First-principles data

crystal; symmetry; expt.; functional; result
KSi2P3; C2/c; -; revTPSS; "lattice parameter a 10.156 angstrom; cell length b 10.154 angstrom; lattice constant c 21.220 angstrom; β 96.87 deg"
TlCl; Pm-3m; bulk modulus = 23.5 GPa; HSEsol; incompressibility 29 GPa
Cr5B3; I4/mcm; formation enthalpy = -248.9 kJ/mol (tetragonal, 298 K); vdW-DF2; formation energy -0.3 eV/atom
antifluorite Li2Te; Fm-3m; a = 6.504 Å (antifluorite); MS2; lattice parameter a 6.458 angstrom
K3Nb2AsSe11; Cc; -; rVV10; formation energy -0.7 eV/atom
YIG (Y3Fe5O12); -; shear modulus = 78.33 GPa (garnet, cubic, 293 K, Hill average of single-crystal constants, ultrasonic pulse), Young's modulus = 200.5 GPa (polycrystal, 295 K), Poisson's ratio = 0.294 (garnet, 293 K, Hill average of single-crystal elastic constants, ultrasonic pulse), C11 = 268 GPa (298 K, ultrasonic velocities), C12 = 107.7 GPa (garnet, single crystal, 300 K); PBE+D3; "isotropic modulus of rigidity 67.0 GPa; polycrystalline Young's modulus E 175 GPa; ν (polycrystalline) 0.308; elastic stiffness c11 241 GPa; elastic stiffness c12 107 GPa; elastic stiffness c13 107 GPa"
dimorphite (As4S3); -; -; vdW-DF3-opt2; "isotropic modulus of rigidity 6.14 GPa; polycrystalline Young's modulus E 15.7 GPa; ν (polycrystalline) 0.279; elastic stiffness c11 20.0 GPa; elastic stiffness c12 8.5 GPa; elastic stiffness c13 8.3 GPa"
cubanite (CuFe2S3); -; a = 6.226, b = 11.102, c = 6.455 Å (diffraction, on the paper's own axes); vdW-DF2; "lattice parameter a 6.408 angstrom; cell length b 11.328 angstrom; lattice constant c 6.569 angstrom"